r²SCAN+D3(BJ) run on Pd₂Pt₂Zn (Immm) finished: volume = 14.5 Å³ per atom
PBEsol run on AgAlSe₂ (P3m1), -1.5% uniaxial strain along [1-100] finished: volume = 20.7 Å³ per atom [experimental value: unstrained AgAlSe2 (I-42d): volume = 23.83 Å³/atom (diffraction)]
r2SCAN run on AgHfPd₂ (P4/mmm) finished: volume = 16.7 Å³ per atom
OFR2 run on Pt₂RhSc (P4/mmm), +2% uniaxial strain along [100] finished: volume = 15.3 Å³ per atom
r2SCAN run on SrCaMg4P2As2 (Cm) finished: volume = 23.3 Å³ per atom
PBEsol run on CuBi2F8 (C2/m) finished: volume = 14.1 Å³ per atom
SCAN+rVV10 run on C₂IKN₂ (C2/m) finished: volume = 23.4 Å³ per atom
Vashishta (force field) run on α-quartz O₂Si finished: volume = 12.6 Å³ per atom [experimental value: volume = 12.56 Å³/atom (298 K, diffraction)]
PBEsol run on ClLa₂N (R-3m) finished: volume = 21.0 Å³ per atom
PBEsol run on Al₂GaN₆Sc₃ (P-3m1) finished: volume = 9.9 Å³ per atom
PBEsol+D3 run on BiBr₆Li₂Na (R-3), +1.5% biaxial strain in the (0001) plane finished: volume = 27.4 Å³ per atom
BEEF-vdW run on Mo₄Se₅Te₃ (P3m1) finished: volume = 23.8 Å³ per atom
PBEsol run on FeGa₅Sc (P4/mmm) finished: volume = 15.6 Å³ per atom
r2SCAN run on Pb₂SeSn₂Te₃ (R3m), -0.5% biaxial strain in the (0001) plane finished: volume = 32.3 Å³ per atom
PET-OMat-S (machine-learned potential) run on CaH₂Pd (R-3m) finished: volume = 14.9 Å³ per atom
HSE06 run on B2 CoSi finished: volume = 10.5 Å³ per atom
PET-MAD-S 1.6 (machine-learned potential) run on AlAs₂Ga₃P₂ (P3m1), at 4 GPa finished: volume = 20.5 Å³ per atom
PET-OMat-S (machine-learned potential) run on AsBi₃KRb₃Sr₄ (I4mm) finished: volume = 46.6 Å³ per atom
HSE06 run on MgMoO₄ (P2₁/c) finished: volume = 26.5 Å³ per atom [experimental value: MgMoO4 (C2/m): volume = 13.23 Å³/atom (293 K, diffraction)]
PBEsol run on CuAl2-type NiTa₂ (I4/mcm), -2% biaxial strain in the (100) plane finished: volume = 14.9 Å³ per atom [experimental value: unstrained NiTa2 (I4/mcm): volume = 15.69 Å³/atom (diffraction)]
HSE06 run on Ag₂Al₂La (I4/mmm), at 1.5 GPa finished: volume = 21.2 Å³ per atom
PBEsol run on BaC₂O₆Sr (P2₁/m) finished: volume = 14.3 Å³ per atom
AM05 run on Br₄CsKPd (I-4m2) finished: volume = 40.4 Å³ per atom
PBE0-1/3 run on SrCO3 (R3m), -0.75% uniaxial strain along [0001] finished: volume = 12.9 Å³ per atom [experimental value: unstrained SrCO3 (Pnma): volume = 12.84 Å³/atom (diffraction)]
r2SCAN run on VCoGe (P63/mmc), -1.6% biaxial strain in the (0001) plane finished: volume = 12.0 Å³ per atom
HSE06+D3(BJ) run on Sb2OSSe (C2/m) finished: volume = 21.2 Å³ per atom
AM05 run on Ag₂CdGeS₂Se₂ (Fmm2) finished: volume = 24.3 Å³ per atom
HSE06 run on Ag2AlGaSSe3 (P1) finished: volume = 24.1 Å³ per atom
PBEsol run on rhombohedral perovskite GaLaO₃, +1.2% uniaxial strain along [1-100] finished: volume = 11.7 Å³ per atom [experimental value: unstrained GaLaO3 (R-3c): volume = 11.91 Å³/atom (diffraction)]
GFN1-xTB (tight binding) run on As₄Ga₃In (Amm2) finished: volume = 25.7 Å³ per atom
LDA run on Al₂MoNi (Fm-3m), +3% biaxial strain in the (001) plane finished: volume = 13.2 Å³ per atom
HSE06 run on C16 NiZr₂ (I4/mcm) finished: volume = 18.3 Å³ per atom [experimental value: volume = 18.47 Å³/atom (diffraction)]